Task: estimate the DFT (LDA) result for chalcopyrite CdSnAs2 [I-42d] (-0.8% biaxial strain in the (110) plane) (remark: without LO-TO splitting).
Answer: highest zone-center phonon 231 cm⁻¹

Task: estimate the DFT (r2SCAN) result for trigonal Be2HgMgTe4 [P3m1, no. 156] (remark: without LO-TO splitting).
Answer: highest zone-center phonon 478 cm⁻¹

In the lab, Mg2SiO4 (spinel, Fd-3m) shows a highest zone-centre phonon of 837 cm⁻¹ (powder, micro-Raman).
Q: What does DFT (r2SCAN) give for orthorhombic magnesium orthosilicate (Mg2SiO4) [Fddd, no. 70] (remark: without LO-TO splitting)?
A: The highest zone-center phonon is 988 cm⁻¹.

Task: estimate the r2SCAN+rVV10 result for rhombohedral Sc2Pb2STe4 [R3m, no. 160] (remark: without LO-TO splitting).
Answer: highest zone-center phonon 246 cm⁻¹

Task: estimate the DFT (PBEsol) result for rhombohedral In7P2As3Sb2 [R3m, no. 160] (-1.5% uniaxial strain along [1-100]) (remark: without LO-TO splitting).
Answer: highest zone-center phonon 305 cm⁻¹

Task: estimate the r2SCAN+D3(BJ) result for monoclinic TaLuSe4 [P2/c, no. 13] (remark: without LO-TO splitting).
Answer: highest zone-center phonon 272 cm⁻¹

Q: What does DFT (r2SCAN) give for CuAu2NiIn [P3m1] (remark: without LO-TO splitting)?
A: The highest zone-center phonon is 205 cm⁻¹.

Task: estimate the hybrid DFT (HSE06) result for orthorhombic Zn5Hf [Cmmm, no. 65] (remark: without LO-TO splitting).
Answer: highest zone-center phonon 194 cm⁻¹

Task: estimate the DFT (PBEsol) result for rhombohedral Ga2In3P2Sb3 [R3m, no. 160] (on the lattice of In3Al2P2Sb3) (remark: without LO-TO splitting).
Answer: highest zone-center phonon 329 cm⁻¹

Task: estimate the DFT (PBEsol) result for rhombohedral ZnCaPH [R-3m, no. 166] (remark: without LO-TO splitting).
Answer: highest zone-center phonon 1296 cm⁻¹

Measurements on AlN (F-43m) find a highest zone-centre phonon of 646 cm⁻¹ (film, infrared spectroscopic ellipsometry).
Task: estimate the DFT (r2SCAN) result for cubic aluminum nitride (AlN) [Fm-3m, no. 225] (-3.6% biaxial strain in the (001) plane, other dimensions held) (remark: without LO-TO splitting).
Answer: highest zone-center phonon 614 cm⁻¹

Task: estimate the hybrid DFT (HSE06) result for Pt2Si [P-62m] (remark: without LO-TO splitting).
Answer: highest zone-center phonon 390 cm⁻¹

Task: estimate the rVV10 result for rhombohedral Cd3Sn2SeTe4 [R-3m, no. 166] (on the lattice of Sn2Ge3SeTe4) (remark: without LO-TO splitting).
Answer: highest zone-center phonon 129 cm⁻¹

Task: estimate the DFT (PBEsol) result for MgAgAs-type PtTiGe (at 3 GPa) (remark: without LO-TO splitting).
Answer: highest zone-center phonon 256 cm⁻¹

Task: estimate the DFT (PBEsol) result for Li4CuNCl2 [Immm] (remark: without LO-TO splitting).
Answer: highest zone-center phonon 817 cm⁻¹

Q: What does PET-OMAD-S (machine-learned potential) give for half-Heusler TiIrAs [F-43m] (remark: without LO-TO splitting)?
A: The highest zone-center phonon is 251 cm⁻¹.